First-principles data

When Cs2NaInBr4 in P2/m (on the lattice of Cs2NaInI4) is calculated with GGA-PBEsol, the calculated min. direct gap is 3.129 eV.

When Cs3TaS2Se2 in Fmm2 (+2% biaxial strain in the (001) plane, other dimensions held) is calculated with DD-r2SCANH, the calculated min. direct gap is 4.606 eV.

When cubic KTaO$_{3}$ is calculated with DD-r2SCANH, the calculated min. direct gap is 4.660 eV. Experimentally, KTaO3 (Pm-3m) has a smallest direct gap of 4.15 eV (295 K, spectroscopic ellipsometry).

We ran HSE06 hybrid DFT on Sn$_{4}$STe$_{3}$ in R$\bar{3}$m (on the lattice of Pb4STe3) and found that its calculated min. direct gap is 0.373 eV.

When RbLiGeF$_{6}$ in P312 (+1.2% shear strain between [0001] and [1-100]) is calculated with r2SCAN meta-GGA, the calculated min. direct gap is 7.333 eV.

We ran r2SCAN meta-GGA on MgNb$_{2}$O$_{5}$ in Cmcm and found that its calculated min. direct gap is 0.436 eV.

When BaCu$_{2}$HfS$_{4}$ in I222 is calculated with GW (G₀W₀@r2SCAN), the calculated min. direct gap is 2.493 eV.

We ran HSE06 hybrid DFT on Pb$_{4}$MgS$_{5}$ in R$\bar{3}$m (at 1 GPa) and found that its calculated min. direct gap is 1.009 eV.